Simulation summary

Nd2FeCoO6 in P4/mmm, no. 123, at a pressure of 5 GPa by DFT-PBEsol => volumetric strain -2.596 %
Al8Te3Se in Amm2, no. 38 by DFT-r2SCAN (remark: doubtful: it relaxed to a cell whose proportions differ from the given one's by over 8%) => near-Fermi-level density of states (DOS, window half-width ≈ 0.4 eV) 0.286 states/eV per atom
C10H6B2F4N4 in C2/m by HSE06+D3 => cell length a 10.90 Å, lattice parameter b 9.494 Å, length of lattice vector c 5.408 Å, ρ_calc 1.694 g/cc, average nearest-neighbour interatomic distance 1.219 Å, conventional unit-cell parameter β 101.4 degrees; vs measured: a = 10.974, b = 9.604, c = 5.526 Å (295 K, X-ray diffraction, on the paper's own axes)
Bi2Si2O7 in C2/m, no. 12, ε_biax = +1% in the (001) plane, all other strains zero by mBJ => computed smallest valence-to-conduction band gap at the same k-point 3.518 eV
cubic Nb3Sn, uniaxial strain ε = +2.4% along [001] by DFT-PBEsol => volume per atom 18.3 Å^3/atom; vs measured: unstrained Nb3Sn (Pm-3n): volume 18.49 Å³/atom (diffraction)
Ge2SeTe, two-dimensional structure, +1.5% uniaxial strain along the shortest lattice vector by HSE12s => computed smallest valence-to-conduction band gap at the same k-point 1.022 eV, m_h* (harmonic average over directions) 0.112 m_0
Na3MoO4 in I-42m, no. 121 by DFT-PBEsol => volume per atom 15.0 Å^3/atom
Nb2Ru3Sn2 in R3m, no. 160 by PET-OMat-S (machine-learned potential) => volume per atom 17.9 Å^3/atom